Computed values

- Ta5Nb3W8 (space group Cmm2): HSE06 bulk modulus 258 GPa
- monoclinic Ba2AgB2S6 (space group No. 12): r²SCAN reflectance at 589 nm 10.50 %, refractive index at 589 nm 1.934, extinction coefficient at 589 nm 0.188, refractive index at 193 nm 2.318, extinction coefficient at 193 nm 1.289
- monoclinic Hf4SnSe9Te (space group No. 8), nanosheet, 1-layer slab: HSE06+D3 ionization energy 5.81 eV
- CdNiF4, (010)-cut slab, ~10 Å thick ({110} of the parent tetragonal lattice): PBEsol lattice constant a 3.238 Å, lattice constant b 6.932 Å, mean distance to the nearest neighbour 2.040 Å, height between the outermost atoms 9.398 Å
- Mo2S3Se (space group Pmc21): HSE06+D3(BJ) calculated widest gap near the Fermi level 1.355 eV, calculated gap between filled and empty levels 1.355 eV; vs observed: Mo2S3Se (alloy, P63/mmc): optical gap = 1.79 eV (1 layer, photoluminescence)
- tetragonal Mg2Pd9In (space group No. 123), neutral In_Pd (site 4 of 4), supercell of 24 atoms: r²SCAN mean outward shift of the defect site's first shell of neighbours 0.037 Å, largest shift of a host atom 0.178 Å
- orthorhombic Yb3AgHg2Ge3 (space group No. 38): HSE12 volume 22.6 Å³/atom
- MnCo4Ge6 (space group I-42m): PBEsol density of states within about 0.4 eV of the Fermi level 0.425 states/eV per atom, spin polarisation near the Fermi level -17.38 %, largest spin moment on one atom 3.982 μB